PET-MAD-S 1.6 (machine-learned potential) predicts that orthorhombic BaSeI (space group Immm, No. 71) (on the lattice of BaTeI) has a wavenumber of the lowest-lying optical phonon at the Brillouin zone centre (negative if imaginary) of 40.78 cm^-1.
HSE predicts that tetragonal barium lanthanum niobium oxide Ba<sub>2</sub>LaNbO<sub>6</sub> (space group I4/m, No. 87) (remark: without LO-TO splitting) has a highest optical phonon frequency at Γ of 784 cm^-1.
GGA-PBEsol predicts that tetragonal titanium platinum phosphide TiPt<sub>5</sub>P (space group P4/mmm, No. 123) (+0.75% shear strain between [110] and [001]) (remark: without LO-TO splitting) has a highest optical phonon frequency at Γ of 355 cm^-1.
HSE gives trigonal titanium molybdenum zirconium carbide Ti<sub>3</sub>Mo<sub>2</sub>Zr<sub>3</sub>C<sub>8</sub> (space group P3m1, No. 156) a DOS within ~0.4 eV of E<sub>F</sub> of 0.400 states/eV per atom.
PBEsol+DMFT gives Mn8SeTe7 (space group P3m1) (on the lattice of Zn8SeTe7) a calculated band gap E<sub>g</sub> of 2.27 eV.
GGA-PBEsol gives hexagonal Sc<sub>2</sub>TeSe (space group P-6m2, No. 187) (+4.5% uniaxial strain along [0001]) a DOS within ~0.2 eV of E<sub>F</sub> of 0.861 states/eV per atom, an avg. Fermi velocity v<sub>F</sub> of 2.944 10⁵ m/s, a Drude plasma energy ħω_p averaged over directions of 3.241 eV, an intraband plasma energy for polarisation parallel to the basal plane of 3.159 eV, a Drude plasma frequency for light polarized along c of 3.401 eV and a direction-averaged resistivity scaling figure of merit (ρ<sub>0λ</sub>) of 16.29 10⁻¹⁶ Ω m².
SCAN gives L12 Pt3Ag (space group Pm-3m) a volume per atom of 15.2 Å³ per atom. Experiment gives it a volume of 14.83 Å³/atom (diffraction).
r2SCAN+D3(BJ) predicts that S3SeVW (space group P3m1, trigonal) (fixed TaWS3Se cell) (remark: without LO-TO splitting) has a highest optical phonon frequency at Γ of 420 cm^-1.
MS1 gives rhombohedral In<sub>2</sub>PAs (space group R3m, No. 160) (+2% biaxial strain in the (0001) plane) an E<sub>strain</sub> of 7.861 meV atom⁻¹ and an avg. in-plane stress (+ = tension) of 2.286 GPa.
vdW-DF-cx predicts that TaWMo2N4 (space group Pmm2) (remark: doubtful: it includes the strain energy of another functional's geometry) has an enthalpy of formation of -0.91 eV per atom.
rVV10 predicts that trigonal tantalum tungsten molybdenum selenide Ta<sub>2</sub>WMoSe<sub>8</sub> (space group P3m1, No. 156) has a volume per atom of 22.2 Å³ per atom.
BLYP gives monoclinic In<sub>3</sub>Na<sub>2</sub>Br<sub>4</sub>Cl (space group C2/m, No. 12) an enthalpy of formation of -1.43 eV per atom.
WC predicts that cubic rubidium gold iodide Rb<sub>2</sub>AuI (space group Fm-3m, No. 225) (remark: doubtful: it includes the strain energy of another functional's geometry) has an enthalpy of formation of -0.83 eV per atom.
r²SCAN predicts that monoclinic rubidium sodium zinc sulfide RbNaZnS<sub>2</sub> (space group C2/c, No. 15) (+5.4% shear strain between [010] and [100]) (remark: without LO-TO splitting) has a highest optical phonon frequency at Γ of 333 cm^-1.
QSGW predicts that C2H2O4 (space group P21/c) (at 4 GPa) has a calculated band gap E<sub>g</sub> of 7.70 eV.
r²SCAN gives monoclinic intermetallic Nb<sub>6</sub>Cr (space group C2/m, No. 12) an average Cr-site bond length (8 nearest neighbors) of 2.722 Å.